Simulation summary

DFT-r2SCAN gives As2 Be2 Mg1 [P-3m1, no. 164] (remark: without LO-TO splitting) a top zone-centre optical mode of 486 cm^-1.
DFT-PBE gives Bi1 Hf2 K1 O6 [C2/m, no. 12] (remark: without LO-TO splitting) a top zone-centre optical mode of 745 cm^-1.
PET-OMAD-S (machine-learned potential) gives TiHfSi [P63/mmc] (-1.2% biaxial strain in the (0001) plane) (remark: without LO-TO splitting) a top zone-centre optical mode of 367 cm^-1.
PBE+D3(BJ) gives Br1 Cl3 Zn2 [P3m1, no. 156] (remark: without LO-TO splitting) a top zone-centre optical mode of 265 cm^-1.
optB88-vdW predicts that As1 K3 [Fm-3m, no. 225] (remark: without LO-TO splitting) has a top zone-centre optical mode of 127 cm^-1.
DFT-PBEsol gives CuPt-ordered InGaAs2 [R3m] (remark: without LO-TO splitting) a top zone-centre optical mode of 245 cm^-1.
DFT (LDA) predicts that Al1 Ga1 N2 [R3m, no. 160] (remark: without LO-TO splitting) has a top zone-centre optical mode of 724 cm^-1.
EAM (force field) predicts that Ta1 W2 [Fmmm, no. 69] (+1.5% biaxial (001) strain at constant perpendicular cell length) (remark: without LO-TO splitting) has a top zone-centre optical mode of 193 cm^-1.
PET-OMAD-S (machine-learned potential) predicts that Cd3MgSe3Te [P3m1] (remark: without LO-TO splitting) has a top zone-centre optical mode of 299 cm^-1.
DFT-PBEsol predicts that tetragonal HfO2 (biaxial ε∥ = -2.4%, (100) plane) (remark: without LO-TO splitting) has a top zone-centre optical mode of 702 cm^-1. Measurements on unstrained HfO2 (P21/c) find a highest zone-centre phonon of 773 cm⁻¹ (Raman scattering).
PET-MAD-S 1.6 (machine-learned potential) gives La3Ge7 [Cmmm] (remark: without LO-TO splitting) a top zone-centre optical mode of 189 cm^-1.
SevenNet-l3i5 (machine-learned potential) predicts that Mg2 O6 Sn1 Zr1 [P4/mmm, no. 123] (remark: without LO-TO splitting) has a top zone-centre optical mode of 839 cm^-1.
Stillinger-Weber (force field) gives an atomically thin sheet of Mo1 Te4 W1 (remark: without LO-TO splitting) a top zone-centre optical mode of 315 cm^-1.
DFT-PBEsol gives Ge2 W1 [I4/mmm, no. 139] (at 3 GPa) (remark: without LO-TO splitting) a top zone-centre optical mode of 279 cm^-1.
EAM (force field) predicts that FeCo2Pt [Cm] (remark: without LO-TO splitting) has a top zone-centre optical mode of 288 cm^-1.
DFT-PBE predicts that GdPd2P2 [I4/mmm] (on the lattice of CaPd2P2) (remark: without LO-TO splitting) has a top zone-centre optical mode of 443 cm^-1.
DFT-PBE gives Ir2 P1 [Fm-3m, no. 225] (remark: without LO-TO splitting) a top zone-centre optical mode of 316 cm^-1.
DFT-r2SCAN predicts that B2 MgSc (under uniaxial strain of +1% in the [110] direction) (remark: without LO-TO splitting) has a top zone-centre optical mode of 271 cm^-1.
MEAM (force field) gives Mn3Fe3Ni4 [P4/mmm] (remark: without LO-TO splitting) a top zone-centre optical mode of 265 cm^-1.
PET-OMat-S (machine-learned potential) gives Co1 Sn2 [I4/mcm, no. 140] (+3% biaxial (001) strain at constant perpendicular cell length) (remark: without LO-TO splitting) a top zone-centre optical mode of 193 cm^-1.
DFT-PBEsol predicts that O6 Pb2 Ru1 Ti1 [P4/mmm, no. 123] (remark: without LO-TO splitting) has a top zone-centre optical mode of 683 cm^-1.
EAM (force field) gives CoAu2Ag [Pmm2] (remark: without LO-TO splitting) a top zone-centre optical mode of 187 cm^-1.
AM05 gives half-Heusler MgCuSb [F-43m] (+1.5% biaxial strain in the (001) plane, other dimensions held) (remark: without LO-TO splitting) a top zone-centre optical mode of 217 cm^-1.
MEAM (force field) predicts that MnCo3 [R-3m] (remark: without LO-TO splitting) has a top zone-centre optical mode of 261 cm^-1.